When the (001) surface of Li (Fm-3m) (17.2 Å film) is calculated with GGA-PBE, the surface energy is 0.49 J/m2. When a copper substitutional on nickel in epsilon-FeSi-type nickel monosilicide (6.25% Cu) is calculated with r²SCAN, the density of states within about 0.4 eV of the Fermi level is 0.353 states/eV per atom. We ran SCAN on monoclinic molybdenum diselenide (P2$_{1}$/m, #11) (remark: doubtful: it includes the strain energy of another functional's geometry) and found that its energy of formation is -0.58 eV/atom. When MoSe2 (P63/mmc) is measured, the formation enthalpy is -234.2 kJ/mol, or -0.8091 eV/atom (powder, 298.15 K, fluorine-combustion calorimetry). We ran PET-OMat-S (machine-learned potential) on a neutral Na vacancy in nitratine (NaNO3) (R-3c) (40-atom cell, from the pure elements) and found that its defect formation energy is 3.95 eV.